When orthorhombic WMo in Cmmm, orthorhombic is calculated with DFT (PBEsol), the formation energy is 0.0 eV/atom.
We ran r2SCAN meta-GGA on monoclinic HfNb2VO8 in P2/m, monoclinic (remark: doubtful: it includes the strain energy of another functional's geometry) and found that its formation energy is -3.1 eV/atom.
Experiment gives InSe (R3m) a formation enthalpy of -118 kJ/mol (at 298 K). When orthorhombic InSe (indium monoselenide) in Pnnm, orthorhombic is calculated with r2SCAN meta-GGA (remark: doubtful: it includes the strain energy of another functional's geometry), the formation energy is -0.6 eV/atom.
Experiment gives NbN (hexagonal) a formation enthalpy of -55.9 kcal/mol, or -1.21 eV/atom (298 K). We ran DFT (PBEsol) on delta′-niobium nitride in P6_3/mmc, hexagonal and found that its formation energy is -1.2 eV/atom.
We ran DFT-LDA on monoclinic Sn2S3Se in C2/m, monoclinic (remark: doubtful: it includes the strain energy of another functional's geometry) and found that its formation energy is -0.5 eV/atom.
When CaMgRb2F6 in Fm-3m is calculated with LAK, the formation energy is -3.8 eV/atom.
When Mg5ZnS2Se3Te in Pm is calculated with LAK (remark: doubtful: it includes the strain energy of another functional's geometry), the formation energy is -1.3 eV/atom.
When PbAs2O6 in P-31m is calculated with DFT (PBEsol), the formation energy is -1.3 eV/atom.
When trigonal Pb3SSeTe in P3m1, trigonal is calculated with PET-OMAD-S (machine-learned potential), the formation energy is -0.5 eV/atom.
Experiment gives SrSi (Cmcm) a formation enthalpy of -103.4 kJ/mol (powder, 298 K, Knudsen effusion mass spectrometry and weight loss). When orthorhombic SrSi (strontium monosilicide) in Cmcm, orthorhombic is calculated with PBE+D4 (remark: doubtful: it includes the strain energy of another functional's geometry), the formation energy is -0.4 eV/atom.
We ran MACE-MPA-0 (machine-learned potential) on orthorhombic Sn4SiGe3O16 in Immm, orthorhombic and found that its formation energy is -1.9 eV/atom.
We ran SevenNet-0+D3(BJ) (machine-learned potential) on orthorhombic Cu2WP2Cl2 in Fmm2, orthorhombic and found that its formation energy is -0.1 eV/atom.